Calculated properties

When LuPO4 (P6_222) (on the lattice of CePO4) is calculated with PBE0, the calculated band gap is 7.15 eV. When unstrained LuPO4 (I41/amd) is measured, the band gap is 8.27 eV (approximate).
When half-Heusler NiHfSi (-1.5% biaxial strain in the (001) plane) is calculated with GGA-PBEsol, the calculated band gap is 0.66 eV.
When cubic perovskite PbSnO3 (Pm-3m) (at 4 GPa) is calculated with GW (G0W0 from PBE), the calculated band gap is 2.92 eV. In experiments on PbSnO3 (Fd-3m) at ambient pressure, the band gap is 2.8 eV (powder, UV-vis diffuse reflectance).
When In2Ga2SSe3 (P3m1) (-1% uniaxial strain along [11-20]) is calculated with HSE06 hybrid DFT, the calculated band gap is 1.30 eV.
We ran PW91 on AgLaO2 (P-6m2) (-4.5% biaxial strain in the (0001) plane, other dimensions held) and found that its calculated band gap is 0.00 eV.
We ran PBE0@PBE on ZnLiF3 (Cmcm) (at 16 GPa) and found that its calculated band gap is 8.13 eV.
When 2H delafossite GaCuO2 (+1.5% biaxial strain in the (0001) plane) is calculated with HSEsol, the calculated band gap is 2.06 eV. When unstrained GaCuO2 (delafossite) is measured, the optical gap is 3.6 eV (direct absorption edge).
We ran HSE06 hybrid DFT on Al3Ga5P4As4 (P1) (on the lattice of In5Al3P4As4) and found that its calculated band gap is 1.29 eV.
When Ga2BP3 (Imm2) (at 5 GPa) is calculated with GLLB-SC, the calculated band gap is 1.30 eV.
When Ga8Te3Se2S3 (P4mm) is calculated with GGA-PBE, the calculated band gap is 0.00 eV.
When W2CoAl5 (P4/mmm) (+1.5% uniaxial strain along [100]) is calculated with GGA-PBEsol, the calculated band gap is 0.00 eV.
We ran HSEsol on InNaCl4 (P3m1) (on the lattice of NaInBr4) and found that its calculated band gap is 0.00 eV.
When Pt2Ni3Cu5 (C2/m) (-1.5% uniaxial strain along [100]) is calculated with GGA-PBE, the calculated band gap is 0.00 eV.
We ran PBE0 on GaIn2PSb2 (I-4m2) (+2% uniaxial strain along [001]) and found that its calculated band gap is 0.92 eV.
When GeCO4 (F-43m) is calculated with r2SCAN meta-GGA, the calculated band gap is 3.79 eV.
We ran PBE0 on VTiHf2O8 (Cm) (+2% biaxial strain in the (100) plane) and found that its calculated band gap is 3.55 eV.
We ran HSE06@PBE on Ge3N4 (I-43d) and found that its calculated band gap is 2.95 eV.
We ran HSE06@PBE on GeBi4Te7 (P-3m1) (+3.6% uniaxial strain along [11-20]) (remark: doubtful: the step to a band edge, which was taken from another method's bands, may not hold here) and found that its calculated band gap is 0.47 eV. When unstrained GeBi4Te7 (P-3m1) is measured, the band gap is 0.21 eV (powder, temperature dependence of resistivity in the intrinsic region).
We ran rev-vdW-DF2 on Cs2Pb2ClBr5 (Fmm2) (-2.4% biaxial strain in the (010) plane, other dimensions held) and found that its calculated band gap is 1.61 eV.
We ran GGA-PBEsol on zinc blende ZnS (+1% biaxial strain in the (111) plane, other dimensions held) and found that its calculated band gap is 1.96 eV. When unstrained ZnS (sphalerite, F-43m) is measured, the band gap is 3.6 eV (at Γ).
We ran rev-vdW-DF2 on Tl2NCl (Pmn2_1) (on the lattice of In2NCl) and found that its calculated band gap is 0.22 eV.
When MoSnSSe3 (P3m1) is calculated with rSCAN, the calculated band gap is 0.00 eV.
We ran r2SCAN meta-GGA on Gd2O3 (P-4m2) and found that its calculated band gap is 1.64 eV. When Gd2O3 (cubic, Ia-3) is measured, the band gap is 5.4 eV.
We ran HSE06@PBE on ordered InP0.75As0.25 (Amm2) (+1% uniaxial strain along [001]) and found that its calculated band gap is 1.01 eV.
When ZnCs2Br4 (Pnma) (+1.5% uniaxial strain along [010]) is calculated with HSE06@PBE, the calculated band gap is 5.11 eV.
When a sheet of HfSnS4 is calculated with PBEsol+SOC, the calculated band gap is 0.18 eV.
When HfZrS4 (Pmmn) is calculated with HSE06@PBE, the calculated band gap is 1.82 eV.
We ran GGA-PBEsol on Ti6GaAl5 (C2/m) and found that its calculated band gap is 0.00 eV.
We ran HSE06@PBE on KLaZr2O6 (I-42m) (-1.2% biaxial strain in the (001) plane) and found that its calculated band gap is 5.77 eV.
We ran r2SCAN meta-GGA on Cd2SeS (Pmn21) (+1.5% biaxial strain in the (001) plane, other dimensions held) and found that its calculated band gap is 1.12 eV.
We ran GGA-PBE on Ti2SrBaO6 (Fm-3m) and found that its calculated band gap is 1.82 eV. As measured, Ba0.5Sr0.5TiO3 (alloy, Pm-3m) has an optical gap of 3.96 eV (film).
We ran HSE06@PBE on ordered Ge0.5Si0.5O2 (Pmmm) and found that its calculated band gap is 4.53 eV.